First-principles data

formula & symmetry & case & theory & remark & result & experiment \\
\hline
tetragonal VFeCoGa intermetallic & #131 & - & GGA-PBEsol & - & volume 11.3 Å³ per atom & - \\
rhombohedral yttrium tungsten oxide (Y$_{6}$WO$_{12}$) & #148 & pressurized to 12 GPa & PET-OMAD-S (machine-learned potential) & - & volume 12.4 Å³ per atom & Y6WO12 (R-3) at ambient pressure: volume = 13.45 Å³/atom (diffraction) \\
orthorhombic vanadium telluride (VTe$_{5}$) & #63 & - & r²SCAN & doubtful: it includes the strain energy of another functional's geometry & formation energy -0.20 eV per atom & - \\
cubic barium tin oxide (Ba$_{6}$SnO$_{8}$) & #225 & - & r²SCAN & - & volume 20.9 Å³ per atom & - \\